crystal & symmetry & system & method & remark & computed VBM–CBM gap [eV] & experiment \\
\hline
NaBi2 & Fd-3m & - & PBEsol+D3(BJ) & - & 0.00 & - \\
trigonal Se & P3221 & +1% biaxial strain in the (0001) plane, other dimensions held & PBE+D3 & - & 0.68 & unstrained Se (hexagonal selenium, P3121): band gap = 1.8 eV (quoted experimental value) \\
Pb2SnTiO6 & P4/mmm & - & GGA-PBEsol & - & 1.82 & - \\
Ca2N & R-3m & - & MS2 & - & 0.00 & - \\
AgAlO2 & Pna21 & - & LAK & - & 1.50 & band gap = 2.95 eV (orthorhombic β) \\
PbZrO3 & P4mm & -2.25% biaxial strain in the (001) plane, other dimensions held & HSE06@PBE & - & 3.22 & - \\
ordered Zr0.5Ti0.5Si & P21/m & -4.5% biaxial strain in the (100) plane & r²SCAN & - & 0.00 & - \\
PbGe3Se4 & Pm & +3% biaxial strain in the (001) plane & GW (G₀W₀@PBE) & - & 1.25 & - \\
AgNO3 & R-3c & - & GGA-PBE & - & 1.68 & - \\
InAlPSb & P3m1 & on the lattice of InAlAsSb & PW91 & - & 0.00 & - \\
wurtzite AlN & P63mc & -0.75% biaxial strain in the (0001) plane & DFT-LDA & - & 4.41 & unstrained AlN (wurtzite, P63mc): band gap = 6.3 eV (298 K) \\
ordered W0.25Mo0.75S2 & Cm & - & GW (G₀W₀@PBE) & doubtful: the k-points may have missed a band edge, or a crossing of bands & 1.28 & - \\
Nb4TaVC2N4 & Cm & -1% uniaxial strain along [100] & r²SCAN & - & 0.00 & - \\
W2MoS5Se & Cm & +2% uniaxial strain along [010] & MS2 & - & 0.96 & - \\
Y2O2Te & I4/mmm & -1% biaxial strain in the (001) plane & GW (G₀W₀@PBE) & - & 2.07 & - \\
ordered In0.5Ga0.5P & Pmn21 & +2% uniaxial strain along [100] & HSE06@PBE & - & 1.79 & unstrained In0.5Ga0.5P (phase not stated): band gap = 1.8 eV \\